DFT results

| Formula | Space group | System | Method | Remark | Result | measured |
|---|---|---|---|---|---|---|
| Ti2NbV2Fe | C2/m | -1.5% (100) biaxial strain | PBEsol | - | energy difference ΔE with respect to the unstrained lattice 5.682 meV atom⁻¹; mean in-plane normal stress in the tension-positive convention -4.082 GPa | - |
| In2AlP2As | Cm | under 0.5 GPa | LAK | - | calculated minimum direct band gap 1.830 eV | - |
| BaPt2Ga2 | I4/mmm | - | r2SCAN | - | c-axis resistivity–mean free path product 27.84 10⁻¹⁶ Ω m² | - |
| InBiTe2 | R-3m | - | HSE06 | without LO-TO splitting | highest Γ-point phonon frequency 108 cm⁻¹ | - |
| Mo3W | Pm-3n | - | TM | - | volume per atom 15.9 Å³/atom | - |
| Al4As3Sb | Pmm2 | under 3 GPa | PBEsol+D3(BJ) | - | calculated minimum direct band gap 0.728 eV | - |
| CsRbKIrBr6 | F-43m | - | LAK | - | volume per atom 34.9 Å³/atom | - |
| Ca2BiNbO6 | R-3 | - | HSE06 | - | calculated minimum direct band gap 3.116 eV | - |
| YAuC2 | Amm2 | - | SCAN+rVV10 | doubtful: it includes the strain energy of another functional's geometry | E_f 0.11 eV atom⁻¹ | - |
| Ba2IrCu | R3m | - | PBEsol | - | c33 23.14 GPa; c44 2.50 GPa; Poisson's ratio from the Hill-averaged bulk and shear moduli 0.327 | - |
| InCdBiBr6 | P312 | - | PBEsol | - | direction-averaged optical dielectric constant 4.994; directionally averaged long-wavelength refractive index 2.235 | - |
| Ni4Ag | R-3m | - | PET-OMat-S (machine-learned potential) | - | arithmetic mean of the Voigt and Reuss shear moduli 66.39 GPa; Hill Young's modulus EH 176.1 GPa; c11 287.9 GPa; c12 132.1 GPa; c13 98.34 GPa; c33 292.0 GPa | - |
| LiCrBr4 | I-4 | - | PET-OMat-S (machine-learned potential) | - | volume per atom 34.9 Å³/atom | - |
| SrYInSnO6 | R3 | - | MACE-MPA-0 (machine-learned potential) | - | E_f -2.47 eV atom⁻¹ | - |
| FeWF6 | Fm-3m | - | r2SCAN | - | D_calc 4.673 g/cm³; mean nearest-neighbour (NN) spacing 1.987 Å; lattice parameter along the a axis 7.951 Å; average distance from the W site to its 6 nearest neighbors 1.986 Å | - |
| Co3Al2Si | P4/mmm | - | PBEsol | without LO-TO splitting | highest Γ-point phonon frequency 397 cm⁻¹ | - |
| Heusler HfPd2Sn | Fm-3m | - | SevenNet-l3i5 (machine-learned potential) | - | volume per atom 18.1 Å³/atom | - |
| AlCu | P6/mmm | -2.4% [1-100] uniaxial strain | WC | - | average DOS within approximately ±0.2 eV of the Fermi level 0.303 states/eV per atom | - |
| Ti5Ir | Cmmm | - | r2SCAN | - | E_f -0.38 eV atom⁻¹ | - |
| wolframite InTaO4 | P2/c | +4.5% shear strain between [100] and [010] | mBJ | - | calculated minimum direct band gap 5.415 eV | - |
| SnGe | Cm | - | PBEsol | - | volume per atom 28.6 Å³/atom | - |
| Ti2RuMoN2 | Imm2 | - | PET-OMAD-S (machine-learned potential) | - | bulk modulus 239 GPa | - |
| LiYS2 | P4/mmm | - | PET-OMat-S (machine-learned potential) | - | volume per atom 20.4 Å³/atom | - |
| CsScTe2 | R-3m | - | PBEsol | - | calculated minimum direct band gap 1.225 eV | - |
| rock-salt HfC | Fm-3m | +1% uniaxial strain along [110] | r2SCAN | - | D_calc 12.58 g/cm³; mean nearest-neighbour (NN) spacing 2.316 Å; minimum first-shell distance around Hf 2.316 Å; largest Hf–ligand distance in the first coordination shell 2.330 Å; strain averaged over the two transverse directions -0.186 % | unstrained HfC (face-centred cubic, Fm-3m): density 12.7 g/cm³ (theoretical density) |
| La3Y3InGa2Ge3 | C2 | +3% biaxial strain in the (001) plane, other dimensions held | HISS | - | calculated bandgap energy 0.00 eV | - |
| CdZn3Se4 | P-4m2 | -1.5% (110) biaxial strain | DD-r²SCANH | - | calculated minimum direct band gap 2.372 eV | CdZn3Se4 (alloy, F-43m): band gap 2.46 eV (film, 15 K, photoluminescence) |
| PbGe5Si2 | P3m1 | - | PET-OMat-S (machine-learned potential) | without LO-TO splitting | highest Γ-point phonon frequency 440 cm⁻¹ | - |
| TaMo5 | Cmmm | +2% biaxial strain in the (001) plane | r2SCAN | without LO-TO splitting | highest Γ-point phonon frequency 264 cm⁻¹ | - |
| In2Al2N3As | Pmm2 | - | r2SCAN | - | D_calc 5.422 g/cm³; mean nearest-neighbour (NN) spacing 2.060 Å; lattice parameter along the a axis 3.417 Å; unit-cell edge length b 3.585 Å; length of lattice vector c 10.02 Å; first-shell ⟨d⟩ at the In site 2.182 Å | - |
| Ta4ZrRh | P4/mmm | - | HISS | - | calculated bandgap energy 0.00 eV | - |
| In2GaAlSbP3 | P1 | - | PBEsol | - | average electron effective mass 0.09 m₀ | - |